BaSr₃Zr₄O₁₂ [P4̄2m], +0.5% equibiaxial strain in (001)
functional: PBE0
calculated band gap: 5.79 eV

VSi [P2₁3]
functional: AM05
cell volume per atom: 12.9 Å³/atom

MnSO4 [Cmcm], -3.6% biaxial strain in the (001) plane, other dimensions held
functional: DFT-PBEsol
wavenumber of the lowest-lying optical phonon at the Brillouin zone centre (negative if imaginary): 16.87 cm-1

B-tantalum(V) oxide [C2/c]
functional: DFT-PBEsol
cell volume per atom: 12.0 Å³/atom
expt.: Ta2O5 (Pmmm): volume = 12.73 Å³/atom (diffraction)

NiPdSi [P4/nmm]
functional: DFT-PBEsol
DOS within ~0.2 eV of EF: 0.135 states/eV per atom
arithmetic mean of the Voigt and Reuss shear moduli: 75.27 GPa
isotropic Young's modulus in the Voigt–Reuss–Hill (VRH) scheme: 201.6 GPa
second-order elastic constant C11: 259.6 GPa
second-order elastic constant C12: 189.5 GPa
second-order elastic constant C13: 155.4 GPa

Ac2HfN2Se2 [I4/mmm], on the lattice of Ac2HfN2S2
functional: mBEEF
calculated band gap: 1.37 eV

CdSr₂MnO₅ [Immm]
functional: DFT-PBEsol
remark: not the ground state; doubtful: the gap is so narrow that the bands may be inverted
me*: 0.34 mₑ

Au₆InSb [Pmm2], under uniaxial strain of +1.5% in the [100] direction
functional: DFT-PBEsol
cell volume per atom: 18.4 Å³/atom